According to HSE06, FrBa₂Cr₂F₁₁ in No. 139 has a calculated least direct gap of 5.91 eV and a calculated band gap with spin-orbit coupling of 5.88 eV.
According to HSE06, C₂H₁₀As₂N₂O₄ in No. 15 has a calculated least direct gap of 4.83 eV and a calculated band gap with spin-orbit coupling of 4.76 eV.
At the HSE06 level, MoTeS in P63mc shows a calculated least direct gap of 1.79 eV, a calculated band gap with spin-orbit coupling of 0.92 eV and a calculated least direct gap with spin-orbit coupling of 1.66 eV.
At the HSE06 level, Yb₃Re₂O₁₀ in No. 12 shows a calculated least direct gap of 0.76 eV.
According to HSE06, Rb₂Ni₂TeO₆ in No. 12 has a calculated least direct gap of 4.12 eV and a calculated band gap with spin-orbit coupling of 4.11 eV.
At the HSE06 level, RbU₂O₆ in No. 74 shows a calculated least direct gap of 2.87 eV.
According to HSE06, Zn₂GaV₃O₈ in No. 148 has a calculated least direct gap of 3.11 eV.
At the HSE06 level, C₁₄H₁₂N₂S₄ in No. 14 shows a calculated least direct gap of 4.14 eV and a calculated band gap with spin-orbit coupling of 4.14 eV.
According to HSE06, LiAgZnF6 in P42nm has a calculated least direct gap of 2.77 eV.
According to HSE06, YBiHgO₄ in No. 12 has a calculated least direct gap of 3.18 eV, a calculated band gap with spin-orbit coupling of 2.89 eV and a calculated least direct gap with spin-orbit coupling of 3.08 eV.
At the HSE06 level, KLiPdF6 in P312 shows a calculated least direct gap of 4.66 eV and a calculated band gap with spin-orbit coupling of 4.56 eV.
According to r²SCAN+rVV10, Rb2NaAcCl6 in P21/c has a calculated least direct gap of 6.08 eV and a calculated band gap with spin-orbit coupling of 6.01 eV.
According to HSE06, Rb₂SmAcSe₄ in No. 10 (remark: 4f levels left out) has a calculated least direct gap of 2.94 eV.
According to HSE06, BiCoF₆ in No. 2 has a calculated least direct gap of 3.04 eV and a calculated band gap with spin-orbit coupling of 2.91 eV.
According to HSE06, Ba₃CaPb₂O₆ in No. 164 has a calculated least direct gap of 3.62 eV, a calculated band gap with spin-orbit coupling of 3.20 eV and a calculated least direct gap with spin-orbit coupling of 3.50 eV.
According to HSE06, SrSO4 in I41/a has a calculated least direct gap of 8.16 eV and a calculated band gap with spin-orbit coupling of 7.97 eV.
At the r²SCAN level, Fr₂OsBrClF₄ in No. 42 shows a calculated least direct gap of 0.77 eV and a calculated band gap with spin-orbit coupling of 0.72 eV.
According to r²SCAN, Na₂Cu₂NpSe₄ in No. 12 has a calculated least direct gap of 0.53 eV and a calculated band gap with spin-orbit coupling of 0.42 eV.
According to r²SCAN+rVV10, Na₅NpTe₄ in No. 71 has a calculated least direct gap of 1.82 eV and a calculated band gap with spin-orbit coupling of 1.54 eV.
At the HSE06 level, C₃₂H₃₄B₂N₄O₄ in No. 2 shows a calculated least direct gap of 1.68 eV and a calculated band gap with spin-orbit coupling of 1.65 eV.
According to HSE06, Li₃As₁₁ in No. 8 has a calculated least direct gap of 1.62 eV and a calculated band gap with spin-orbit coupling of 1.17 eV.
At the r²SCAN level, Eu2ScSbO6 in Fm-3m shows a calculated least direct gap of 0.92 eV and a calculated band gap with spin-orbit coupling of 0.63 eV.
According to r²SCAN+rVV10, PtH₁₄C₁₀O₄ in No. 2 has a calculated least direct gap of 2.67 eV and a calculated band gap with spin-orbit coupling of 2.45 eV.
According to r²SCAN+rVV10, CaGa6Se10 in C2 has a calculated least direct gap of 1.91 eV.
At the HSE06 level, BaCaAl₄O₈ in No. 162 shows a calculated least direct gap of 6.32 eV and a calculated band gap with spin-orbit coupling of 6.30 eV.
According to HSE06, Cu₂MnSnSeS₃ in No. 8 has a calculated least direct gap of 1.22 eV and a calculated band gap with spin-orbit coupling of 1.22 eV.
At the HSE06 level, Tl₂SnCl₂F₂ in No. 139 shows a calculated least direct gap of 2.67 eV, a calculated band gap with spin-orbit coupling of 2.12 eV and a calculated least direct gap with spin-orbit coupling of 2.48 eV.
At the HSE06 level, FeW(PO₄)₂ in No. 11 shows a calculated least direct gap of 1.76 eV.
At the HSE06 level, CaPtP₂O₇ in No. 74 shows a calculated least direct gap of 2.02 eV, a calculated band gap with spin-orbit coupling of 2.04 eV and a calculated least direct gap with spin-orbit coupling of 2.05 eV.
According to HSE06, Rb₃Pa₂PuO₉ in No. 164 has a calculated least direct gap of 2.88 eV.
According to HSE06, AgCrSe₂ in No. 160 has a calculated least direct gap of 1.46 eV. When AgCrSe2 (R3m) is measured, the smallest direct gap is 0.84 eV (film, 100 nm, optical absorption edge).
According to HSE06, GdNi(SO4)(OH)3 in Pnma has a calculated least direct gap of 5.65 eV.